[r²SCAN] 8H-SZn (P63mc): electron effective mass m* = 0.20 m₀ [measured: SZn (hexagonal (C6v)): electron mass = 0.28 m_e (single crystal)]
[HSE06] monoclinic Cd2Hg4S3Se3 (Cm), (100) plane strained biaxially by -1.6%: computed E_gap = 0.5 eV
[MACE-MPA-0 (machine-learned potential)] monoclinic AuKPSe3 (C2/m), uniaxial strain ∥ [100]: +2.4%, transverse dimensions constant: strain energy per atom = 1.145 meV per atom, uniaxial stress (+ tensile, − compressive) = 0.484 GPa
[MS-PBEl] hexagonal Al2Cu3Sr (P6/mmm): DOS within ~0.2 eV of EF = 0.521 states/eV per atom
[r²SCAN] MgCd2Zn3Te6 (Pmm2): mh* (harmonic average over directions) = 0.281 m₀
[HSE12s] VCo2Pb (I4/mmm), on the lattice of VCo2Ge (remark: doubtful): stiffness matrix element C13 = 278.2 GPa, stiffness matrix element C33 = 290.8 GPa, stiffness matrix element C44 = -11.58 GPa
[PBEsol+DMFT] tetragonal FeNi4PdPt2 (P-4m2), at 12 gigapascals: maximum dynamically screened moment of a d shell in the paramagnetic state = 2.478 μB, largest instantaneous d-electron local moment = 2.738 μB
[LDA] tetragonal GeNiSe2 (P4/nmm): V/N = 19 Å³ per atom
[HSE06] orthorhombic As2C2Te3 (Pnma) (remark: doubtful: it includes the strain energy of another functional's geometry): heat of formation = 1.0 eV per atom
[r²SCAN] tetragonal MgNbPt2 (P4/mmm): DOS within ~0.2 eV of EF = 0.360 states/eV per atom
[r²SCAN] BaSrGa4 (P2/m): mass per unit volume = 5.102 g/cc, avg. NN distance rNN = 2.843 angstrom, a-axis lattice constant = 4.975 angstrom, b lattice parameter = 4.358 angstrom, cell length c = 7.563 angstrom, β angle of the conventional unit cell = 90.00 deg
[r2SCAN+D3(BJ)] rhombohedral PtS8Ti3 (R-3m), (0001) plane strained biaxially by +3%: strain energy per atom = 15.33 meV per atom, half-trace of the in-plane stress tensor (compression negative) = 4.217 GPa
[rev-vdW-DF2] VSe2 (P63mc): mass per unit volume = 5.875 g/cc, avg. NN distance rNN = 2.490 angstrom, a-axis lattice constant = 3.332 angstrom, cell length c = 24.56 angstrom, mean bond length between the V site and its 6 nearest neighbours = 2.492 angstrom
[LDA] L10 IrNb: V/N = 15 Å³ per atom [measured: volume = 15.65 Å³/atom (diffraction)]
[rev-vdW-DF2] trigonal GaNaSSe (P3m1): V/N = 24 Å³ per atom
[PBEsol] Ru5Co2Ni (R-3m): V/N = 13 Å³ per atom